PET-OMAD-S (machine-learned potential) predicts that an atomically thin sheet of Bi₂Sb₄TeSe₈ has a ΔEf of -0.25 eV/atom.

MACE-MPA-0 (machine-learned potential) gives TaLuO₄ [P2/c] an average volume per atom of 12.6 Å3/atom. Experiment gives TaLuO4 (P2/c) a volume of 11.92 Å³/atom (diffraction).

PW91 gives the (100) Al₂NiTa surface [I4̄m2] (3.8 Å thick film) (remark: doubtful) a DOS within ~0.2 eV of EF of 0.558 states/eV per atom.

SCAN gives ZrSiN₂O [Cm] a calculated VBM–CBM gap of 3.24 eV.

DFT-LDA predicts that Se substituting for S (next to 3 Hf) in NbHf2S2Te4 [P3m1] (1 in 8) has a DOS within ~0.4 eV of EF of 0.457 states/eV per atom.

PBE+D3(BJ) gives an atomically thin sheet of ordered Sn₀.₅Ge₀.₅Se₂ [C2/m] (1-layer slab) a ΔEf of -0.15 eV/atom.

DFT-LDA gives the (001) Al₂Ga surface [I4/mmm] (17.6 Å thick film) an E_vac − EF of 4.15 eV.

rSCAN gives a sheet of GeSb2S2Te2 [R3m] (1 layer) (remark: doubtful) an E_vac − E_CBM of 4.17 eV.